- ordered ZnTe0.5Se0.5 [C2]: Stillinger-Weber (force field) cell volume per atom 26 Å3/atom
- 3C-SiC [F-43m], P-for-Si substitution (PSi), 1 in 16: DFT-PBE calculated maximum gap around the Fermi energy 1.351 eV, calculated HOMO-LUMO gap 0.000 eV [observed: undoped SiC (β, sphalerite, F-43m): band gap 2.3 eV (298 K)]
- Ga8Te4Se3S [P3m1]: PBE+D3(BJ) calculated VBM–CBM gap 0.2 eV
- (0001) beta-Sn3N4 surface [P63/m], 6.9 Å film: DFT-r2SCAN E_vac − E_VBM 6.1 eV [observed: Sn3N4 (Fd-3m): ionisation energy 5.9 eV (film)]